Simulation summary

According to r2SCAN+rVV10, half-Heusler MgNiBi (F-43m) has an α<sub>sol</sub> (flat surface) of 45 %, a plasmonic quality factor −ε<sub>1</sub>/ε<sub>2</sub> at 250 nm of 0.00 and a median-to-maximum ratio of the plasma frequencies along the three principal axes of 1.
At the a learned potential, harmonic, on a structure that the potential relaxed and DFT didn't level, H<sub>2</sub>IrZr (Cmcm) (element: H) shows a lowest Γ-point optical phonon frequency from a machine-learned potential (negative if imaginary) of 110 cm-1, a maximum phonon frequency at Γ from a machine-learned interatomic potential (no NAC) of 1816 cm-1, a MLIP-predicted frequency of the softest cell-doubling mode (negative for an unstable mode) of -72 cm-1, a MLIP minimum phonon frequency ω<sub>min</sub> (negative if imaginary, otherwise 0) of -72 cm-1 and a highest phonon frequency from a machine-learned interatomic potential of 1819 cm-1.
According to r2SCAN+D4, HgCl·H<sub>2</sub>O (C2) has a heat of formation of -0.89 eV per atom.
At the DFT-r2SCAN level, AlBaH<sub>5</sub> (P2<sub>1</sub>) shows a crystallographic density D<sub>x</sub> of 3.39 g/cm³, a ΔE vs. competing phases of 7 meV/atom and a cohesive energy of the solid of 2.91 eV per atom.
At the DFT-HSE06 level, CaO<sub>9</sub>Sr<sub>4</sub> (I4/mmm) shows a calculated band gap E<sub>g</sub> of 4.23 eV.
At the DFT-r2SCAN level, NbBO4 (I41/a) shows a magnetization M of 0.00 Bohr magnetons per atom.
According to derived from G0W0@r2SCAN, SeTe<sub>2</sub> (C2) has a calculated E<sub>g</sub>^G₀W₀ of 0.83 eV.
At the r2SCAN+rVV10 level, AgCl<sub>4</sub>OTa (C2) shows a crystallographic density D<sub>x</sub> of 4.75 g/cm³, a ΔE vs. competing phases of 31 meV/atom and a cohesive energy of the solid of 4.45 eV per atom.
According to time-dependent r2SCAN, Ru2Ir7C (P-6m2) has an energy loss at the strongest EEL peak by time-dependent density functional theory of 33.7 eV.
According to DFT-HSE06, InNaO<sub>6</sub>Si<sub>2</sub> pyroxene has a calculated band gap E<sub>g</sub> of 5.58 eV.
According to DFT-r2SCAN, BiCa<sub>3</sub>O (Pm-3m) has a crystallographic density D<sub>x</sub> of 5.03 g/cm³, a ΔE vs. competing phases of 152 meV/atom, a cohesive energy of the solid of 3.98 eV per atom and an electronic DOS g(E<sub>F</sub>) of 0.54 per eV per atom.
At the DFT-r2SCAN level, CIrTh (P4<sub>2</sub>/mmc) shows a phonon-limited resistivity at 300 K along the most conductive direction (r2SCAN) of 14.43 μΩ-cm, a maximum-to-minimum directional resistivity ratio from the r²SCAN functional of 5.68, a phonon contribution to the resistivity at 77 K (Ziman formula, r2SCAN meta-GGA) of 3.53 μΩ-cm, a r2SCAN relative temperature coefficient of the electron-phonon resistivity, d(ln ρ)/dT, at 300 K of 0.38 % per K, a Drude relaxation time at 300 K (r2SCAN) of 13.3 fs and a plasma energy ħω_p (r2SCAN) of 4.29 eV.
At the DFT-r2SCAN level, Ca<sub>2</sub>InPd (Fm-3m) shows a magnetization M of 0.00 Bohr magnetons per atom.
According to DD-r2SCANH with spin-orbit coupling, AlO<sub>6</sub>Sr<sub>2</sub>V (Fm-3m) has a DD-r²SCANH E<sub>g</sub>(min. direct) − E<sub>g</sub>(fundamental) of 0.11 eV.
According to anisotropic Eliashberg theory in PBEsol, BiMgRh (F-43m) has a superconducting transition temperature from anisotropic Eliashberg theory of 0.9 K.
According to DD-r2SCANH with spin-orbit coupling, AsCaHMg (P3m1) has a calculated band gap E<sub>g</sub> of 2.48 eV.
According to r2SCAN+rVV10, Rb2BiInBr6 (P-1) has an electron effective mass of 0.30 m0.
According to HSE06, of the electrons alone, at long wavelengths, C<sub>2</sub>ClFN<sub>4</sub>Na<sub>6</sub> (P-3m1) has a birefringence δ of 0.231 and a refractive index n of 1.566.
According to r2SCAN+rVV10, from the optical spectrum, Ca<sub>2</sub>In (Pnma) has a plasma frequency of the Drude term of 1.98 eV.
At the DFT-r2SCAN level, CaNRh (P4<sub>2</sub>/mmc) shows a magnetization M of 0.00 Bohr magnetons per atom.
At the r2SCAN+rVV10 level, HfPbS<sub>4</sub>Tl<sub>2</sub> (C2/c) shows an electron effective mass of 0.32 m0.
According to DFT-r2SCAN, AsLiRu<sub>2</sub> (Fm-3m) has a magnetization M of 0.00 Bohr magnetons per atom.
At the DFT-r2SCAN level, AlB<sub>2</sub>O<sub>12</sub>P<sub>3</sub> (C2) shows an average volume per atom of 10.5 Å3/atom.
According to DFT-r2SCAN, HfNiSe<sub>2</sub> (P3m1) has an average volume per atom of 19.3 Å3/atom.
At the r2SCANh level, GaPO4 (C2221) shows an average volume per atom of 14.0 Å3/atom. As measured, GaPO4 (C2221) has a volume of 13.89 Å³/atom (diffraction).
According to r2SCAN+rVV10, AlCdGaTe<sub>4</sub> (I-4) has a frequency of the lowest Γ-point optical mode of 53 cm-1 and a max. Gamma-point phonon frequency (incl. LO/TO splitting) of 327 cm-1.
At the DFT-r2SCAN level, ordered SrGeSe<sub>0.5</sub>S<sub>1.5</sub> (P2<sub>1</sub>) shows a calculated band gap E<sub>g</sub> of 1.87 eV.
According to Boltzmann equation in PET-MAD, on a structure that the potential relaxed and DFT didn't, LaO<sub>8</sub>RbW<sub>2</sub> (I-4) (temperature: 300) has a mean LTC at 300 K (phonon Boltzmann equation, machine-learned force field) of 1.92 W m⁻¹ K⁻¹, a κ<sub>ph</sub> at 300 K along the most thermally conductive direction, from the BTE using a machine learning potential (MLP) of 2.09 W m⁻¹ K⁻¹, a MLIP-BTE phonon thermal conductivity at 300 K, minimised over all directions of 1.58 W m⁻¹ K⁻¹, a lattice thermal conductivity anisotropy ratio κ<sub>max</sub>/κ<sub>min</sub> at 300 K (BTE, machine-learned potential) of 1.32, an average isotopically pure lattice thermal conductivity at 300 K (BTE, machine-learning potential) of 1.92 W m⁻¹ K⁻¹ and an average phonon broadening relative to mode frequency at 300 K from the BTE with a machine-learning force field of 3.2 %.
According to DFT-PBEsol, BaCo2Ga6Al3 (P6/mmm) has a square-wire resistivity ρ (w = 8 nm, T = 300 K) of 30.9 μΩ-cm.
According to DFT-r2SCAN, B<sub>12</sub>Lu (Fm-3m) has a magnetization M of 0.00 Bohr magnetons per atom.
At the r2SCAN+rVV10 level, AgSr<sub>2</sub> (I4/mmm) shows an average volume per atom of 36.9 Å3/atom.
According to DFT-r2SCAN, ordered K<sub>0.5</sub>Na<sub>0.5</sub>NbO<sub>3</sub> (Imm2) has a crystallographic density D<sub>x</sub> of 4.48 g/cm³, a ΔE vs. competing phases of 14 meV/atom and a cohesive energy of the solid of 5.93 eV per atom. When K0.5Na0.5NbO3 (alloy, Amm2) is measured, the density is 4.46 g/cm³ (ceramic, hot pressed, 98.9% dense).